DFT results

rVV10 run on ordered Hf0.8Zr0.2S1.8Te0.2 (P3m1), uniaxial strain ε = -1.5% along [11-20] finished: atomic volume = 23 Å^3/atom
DFT (PBEsol) run on C3Si5 (R3m) finished: DOS near EF (about ±0.2 eV) = 0.197 states/eV per atom
mBEEF run on SnS (P3m1) finished: calculated Eg (direct) = 1.764 eV [lab value: SnS (α, orthorhombic): smallest direct gap = 1.3 eV]
PET-MAD-S 1.6 (machine-learned potential) run on ordered PbSe0.8Te0.2 (R-3m) finished: atomic volume = 31 Å^3/atom
HSE06 hybrid DFT run on ordered Sc0.25Al0.5Ga0.25N (Pmm2), fixed YAl2GaN4 cell finished: calculated E_gap = 3.7 eV
r2SCAN meta-GGA run on ordered Ga0.75Al0.25N (Cm) finished: calculated E_gap = 1.2 eV [lab value: Ga0.75Al0.25N (alloy): optical gap = 4.2 eV (film, nanostructure, 10 K, approximate absorption edge, waveguide layer in GaN quantum dot heterostructure, photoluminescence excitation)]
r2SCAN meta-GGA run on Sr2Sc2O5 (C2/m), pressurized to 2.5 GPa finished: atomic volume = 14 Å^3/atom
DFT (PBEsol) run on CuAu-ordered Ga0.5Al0.5N (P-4m2), pressurized to 12 GPa (remark: doubtful: two programs disagree under PBEsol) finished: c-axis κ_lat at 300 K = 148.9 W/mK
PET-OMat-S (machine-learned potential) run on ordered HfIn0.5Ga0.5 (P4/mmm) finished: GH = 50.09 GPa, Young's modulus (Voigt–Reuss–Hill average) = 129.1 GPa, elastic stiffness coefficient c11 = 173.4 GPa, elastic stiffness coefficient c12 = 71.01 GPa, elastic stiffness coefficient c13 = 65.27 GPa, elastic stiffness coefficient c33 = 168.3 GPa
HSE06 hybrid DFT run on L12 PtPd3 finished: calculated E_gap = 0.0 eV
PBEsol+DMFT run on CuAl2O4 (Fd-3m) finished: largest paramagnetic-state d-shell local moment at long times = 0.946 μB, max. instantaneous d moment = 0.975 μB
r2SCAN meta-GGA run on Ta5Mo (P4/mmm) finished: atomic volume = 18 Å^3/atom
HSE06 hybrid DFT run on TlPO4 (I-4) (remark: doubtful: it relaxed to a cell whose proportions differ from the given one's by over 8%) finished: calculated E_gap = 3.9 eV
r2SCAN meta-GGA run on NaLiTeO4 (I-4) finished: electron effective mass = 0.65 mₑ
HSE06 hybrid DFT run on Pb2Si2CGe3 (Cm) finished: formation enthalpy = 0.5 eV/atom
r2SCAN meta-GGA run on LaNbGe (P4/nmm) finished: formation enthalpy = -0.6 eV/atom
HSE06 hybrid DFT run on NbRu2Al (Fm-3m), uniaxial strain ε = +0.8% along [001] finished: min. optical phonon freq. at Γ (imag. as negative) = 207.0 cm-1
DFT (PBEsol) run on TiIrCoGe (I-4m2), uniaxial strain ε = +2% along [001] finished: min. optical phonon freq. at Γ (imag. as negative) = 117.0 cm-1
r2SCAN meta-GGA run on tetragonal PtS, strained +0.75% in shear between [001] and [100] finished: calculated E_gap = 0.7 eV [lab value: unstrained PtS (P42/mmc): optical gap = 0.8 eV (298 K)]
r2SCAN meta-GGA run on K2GeAs2 (Ibam) finished: atomic volume = 31 Å^3/atom [lab value: volume = 30.58 Å³/atom (diffraction)]
DFT (PBEsol) run on ordered Sc0.5In0.25Al0.25N (R-3m), -1.5% biaxial strain parallel to (0001) finished: min. optical phonon freq. at Γ (imag. as negative) = 120.8 cm-1, orientation-averaged phonon thermal conductivity at 300 K = 12.06 W/mK, κ_lat ⊥ c at 300 K = 14.41 W/mK, c-axis κ_lat at 300 K = 7.363 W/mK, lattice thermal conductivity (κxx + κyy + κzz)/3 at 300 K with one isotope per element = 12.07 W/mK
r2SCAN meta-GGA run on K2Li4PSb (Pmm2) finished: min. optical phonon freq. at Γ (imag. as negative) = 62.25 cm-1
r²SCAN+D3(BJ)+SOC run on ZrMoN2 (Amm2) finished: calculated E_gap = 0.0 eV
HISS run on InGa5BAs7 (R3m), [0001] axis strained by +3%, remaining dimensions unchanged finished: calculated E_gap = 0.4 eV
HSE06 hybrid DFT run on CsLi2TaS4 (I-42m) finished: atomic volume = 26 Å^3/atom
HSE12+SOC run on SrCa5Se6 (C2/m) finished: atomic volume = 27 Å^3/atom
HSE06+BSE run on Ca2MoSeO8 (I-4) finished: binding energy Eb of the lowest-energy direct exciton = 1.968 eV, E_opt (first bright exciton) = 4.125 eV, n_BSE(589 nm) = 2.002
optB88-vdW run on ordered Sc0.25In0.25Ga0.5N (I-4) finished: calculated E_gap = 1.8 eV
DFT (PBEsol) run on Ti4CoP (I422) (remark: without LO-TO splitting) finished: top zone-centre optical mode = 409 cm-1
MS-B86bl run on ZrNb2N (P4/nmm) finished: atomic volume = 15 Å^3/atom
AM05 run on CsBiIn2Br6 (R3) finished: calculated E_gap = 2.1 eV
r2SCAN meta-GGA run on V6AlSb (Pm-3) finished: DOS near EF (about ±0.2 eV) = 1.542 states/eV per atom